DFT results

AM05 gives Hg<sub>3</sub>Cs<sub>2</sub>I<sub>8</sub> (No. 8) (remark: it relaxed far from the starting structure) a length of lattice vector a of 7.659 Å, a length of lattice vector b of 22.501 Å, a cell length c of 8.475 Å and an angle between the a and c axes of 109.51 deg. HSE06 gives Ca2Ge (Pnma) a length of lattice vector a of 7.679 Å, a length of lattice vector b of 4.846 Å and a cell length c of 9.064 Å. As measured, it has a = 7.734, b = 4.834, c = 9.069 Å (diffraction, on the paper's own axes). B3LYP predicts that BiSbTeSe2 (R3m) (remark: it relaxed far from the starting structure) has a length of lattice vector a of 4.266 Å and a cell length c of 43.291 Å. When it is measured, a = 4.16, c = 29.41 Å (powder XRD of crushed crystals). RPBE gives barringerite (Fe<sub>2</sub>P) a length of lattice vector a of 5.848 Å and a cell length c of 3.450 Å. In the lab, Fe2P (P-62m) shows a = 5.69, c = 3.458 Å (diffraction). SCAN gives GaCl<sub>3</sub> (No. 12) a length of lattice vector a of 12.251 Å, a length of lattice vector b of 6.858 Å, a cell length c of 7.096 Å and an angle between the a and c axes of 126.31 deg. revPBE+D3 predicts that MnP-type PdGe (Pnma) has a length of lattice vector a of 5.769 Å, a length of lattice vector b of 3.464 Å and a cell length c of 6.262 Å. Experiment gives it a = 5.782, b = 3.481, c = 6.259 Å (on the paper's own axes). SCAN gives Na<sub>6</sub>Si<sub>3</sub>OS<sub>8</sub> (No. 14) a length of lattice vector a of 6.757 Å, a length of lattice vector b of 14.253 Å, a cell length c of 17.397 Å and an angle between the a and c axes of 112.31 deg. PBEsol gives Mn<sub>2</sub>Ta Laves phase a length of lattice vector a of 4.749 Å. As measured, it has a = 4.86, c = 7.94 Å (MgZn2 type (C14)). vdW-DF3-opt2 predicts that Ag<sub>2</sub>Sc (No. 139) has a length of lattice vector a of 3.528 Å and a cell length c of 8.860 Å. When Ag2Sc (I4/mmm) is measured, a = 3.519, c = 8.992 Å (MoSi2 type). B3LYP predicts that galena (PbS) (Fm-3m) has a length of lattice vector a of 6.076 Å. Experiment gives it a = 5.91 Å (cubic). revPBE gives SrLiBO<sub>3</sub> (No. 14) a length of lattice vector a of 6.787 Å, a length of lattice vector b of 6.727 Å, a cell length c of 7.997 Å and an angle between the a and c axes of 124.36 deg. Experimentally, SrLiBO3 (P21/c) has a = 6.476, b = 6.684 Å (diffraction, on the paper's own axes). r2SCAN predicts that Cd<sub>2</sub>SrSb<sub>2</sub> (No. 164) has a length of lattice vector a of 4.750 Å and a cell length c of 7.878 Å. Measurements on it find a = 4.709, c = 7.822 Å (diffraction).